Calculated properties

Task: estimate the evGW0@r²SCAN result for Ag₂GeS₃ in Cmc2₁, No. 36 ((100) in-plane biaxial strain of +2.4%).
Answer: theoretical Eg^dir 1.831 eV
Experiment gives unstrained Ag2GeS3 (Cmc21) a smallest direct gap of 2.13 eV (powder, UV-vis diffuse reflectance).

Q: What does DFT (PBEsol) give for Sn₂Hg₂AsSb₃ in Fmm2, No. 42?
A: The average DOS within approximately ±0.4 eV of the Fermi level is 0.202 states/eV per atom and the energy per atom referenced to the C2 atomic arrangement is 12.93 meV/atom.

Q: What does DFT (r2SCAN) give for an ultrathin sheet of VOCl (in-plane strain: +1.2%, biaxial)?
A: The ⟨dNN⟩ is 2.114 Å, the height difference Δz between the highest and lowest atoms is 5.169 Å, the distance from chlorine to the closest atom in its first coordination shell is 2.382 Å and the longest Cl bond length in the first coordination shell is 2.382 Å.

Task: estimate the r²SCAN+rVV10 result for C₁₉Cr₂Fe₃O₁₉Sb₂ in P-1, No. 2 (uniaxially strained by -3% along [010]).
Answer: strain energy 0.960 meV/atom and uniaxial stress σ (positive in tension) -0.750 GPa

Task: estimate the DFT (r2SCAN) result for InPd₄Co in Cmmm, No. 65 (constrained to the AuPd₄In lattice).
Answer: average DOS within approximately ±0.2 eV of the Fermi level 0.385 states/eV per atom, spin polarization P close to the Fermi level -13.57 %, Voigt–Reuss–Hill shear modulus 37.04 GPa, Young's modulus (Voigt–Reuss–Hill average) 100.4 GPa, highest spin magnetic moment among all atomic sites 2.280 μB and VRH Poisson's ratio 0.356

Q: What does rVV10 give for phenanthrene (C₁₄H₁₀) (pressurized to 2 GPa) (remark: doubtful: the cell isn't fully relaxed)?
A: The theoretical VBM–CBM gap is 2.52 eV.

Task: estimate the DFT (r2SCAN) result for Ca4Zr4O11 in Amm2 (on the lattice of Sr4Zr4O11).
Answer: theoretical VBM–CBM gap 0.46 eV

Q: What does TM give for TaPtS₂Se₂ in C2/m, No. 12 (remark: doubtful: it includes the strain energy of another functional's geometry)?
A: The ΔHf is -0.57 eV per atom.

Q: What does OFR2 give for CoFe7B4 in Amm2 (at 12 GPa)?
A: The magnetization M is 1.09 μ_B/atom.

Task: estimate the DFT (PBEsol) result for InIr₂B in Cmcm, No. 63 (uniaxially strained by +0.5% along [010]).
Answer: strain energy 0.271 meV/atom and uniaxial stress σ (positive in tension) 1.297 GPa

Q: What does r²SCAN0 give for CaSrGe₄O₁₀ in P1, No. 1?
A: The theoretical Eg^dir is 5.587 eV.

Q: What does EAM (force field) give for AlCuTi₄ in P4/mmm, No. 123 ((110) in-plane biaxial strain of -0.75%)?
A: The strain energy is 0.782 meV/atom and the direction-averaged in-plane stress σip (positive for tension) is -1.035 GPa.

Q: What does HSE06@PBE give for SnGe₂SiO₈ in Cmmm, No. 65 (uniaxially strained by +1.6% along [010])?
A: The theoretical Eg^dir is 3.692 eV.

Q: What does DFT (PBEsol) give for LiCoBa₂N in P4/mmm, No. 123?
A: The volume is 23.2 A^3/atom.

Q: What does DFT (r2SCAN) give for GaCo₂Ir₂Mn₂Si in P-4m2, No. 115?
A: The magnetization M is 1.14 μ_B/atom.

Task: estimate the DFT (r2SCAN) result for CoPtAs in F-43m (on the lattice of CoNiAs).
Answer: K0 366 GPa

Task: estimate the DFT (r2SCAN) result for Al₃Ru₄Nb in Cmmm, No. 65 ((100) in-plane biaxial strain of -1.6%).
Answer: longest Nb bond length in the first coordination shell 3.051 Å and strain perpendicular to the (100) plane 1.176 %

Task: estimate the DFT (PBEsol) result for ZrTiPt2Si2 in P-4m2.
Answer: stiffness matrix element C13 138.6 GPa, stiffness matrix element C33 244.1 GPa, stiffness matrix element C44 84.05 GPa, VRH Poisson's ratio 0.321, vL (polycrystal) 5.397 km s⁻¹ and polycrystalline shear wave velocity 2.770 km s⁻¹

Q: What does DFT (PBEsol) give for ZnMn₃La₂Si₄ in P-4m2, No. 115 (in the ferromagnetic phase)?
A: The volume is 17.0 A^3/atom.

Q: What does DFT (r2SCAN) give for Sn₂Ga₆Cu₃Ca₃Si in C2, No. 5 (pressurized to 6 GPa)?
A: The volume is 18.2 A^3/atom.

Task: estimate the DFT (PBEsol) result for Sr2RuMnO6 in P4/mcc (remark: doubtful).
Answer: ΔHf -2.13 eV per atom

Task: estimate the DFT (PBEsol) result for In₄Ag₃ in C2/m, No. 12.
Answer: average DOS within approximately ±0.2 eV of the Fermi level 0.415 states/eV per atom

Task: estimate the rev-vdW-DF2 result for POFCl₂ in P2₁/c, No. 14.
Answer: theoretical Eg^dir 5.010 eV

Task: estimate the B3LYP result for C₅H₁₂Cl₂N₂Pd in P2₁2₁2₁, No. 19 (pressurized to 4.5 GPa).
Answer: theoretical VBM–CBM gap 3.99 eV

Q: What does DFT-LDA give for InNi₂Pt in I-4m2, No. 119 (remark: doubtful: it includes the strain energy of another functional's geometry)?
A: The ΔHf is -0.19 eV per atom.

Task: estimate the PET-OMAD-S (machine-learned potential) result for Cu₂NiTi in P2₁/m, No. 11 ((001) in-plane biaxial strain of +1%).
Answer: volume 12.3 A^3/atom

Task: estimate the r²SCAN+rVV10 result for GaRh₅P in P4/mmm, No. 123.
Answer: average DOS within approximately ±0.2 eV of the Fermi level 0.673 states/eV per atom

Task: estimate the hybrid DFT (HSE06) result for AlAu₂BSe₄ in I-4, No. 82.
Answer: theoretical Eg^dir 1.331 eV

Task: estimate the DFT (PBEsol) result for La₂NOCl in P3m1, No. 156 (constrained to the Ac₂NOCl lattice).
Answer: ⟨dNN⟩ 2.516 Å and mean bond length between the La site and its 4 nearest neighbours 2.432 Å

Q: What does DFT (PBEsol) give for NiCo₃Fe in P2₁/m, No. 11?
A: The theoretical VBM–CBM gap is 0.00 eV.

Task: estimate the MACE-MPA-0 (machine-learned potential) result for SrMn3O4 in P4/mmm (remark: without LO-TO splitting).
Answer: highest-frequency Γ mode without LO–TO splitting 482 cm^-1

Task: estimate the DFT (PBEsol) result for Au₃Ni₅ in Cmmm, No. 65.
Answer: theoretical VBM–CBM gap 0.00 eV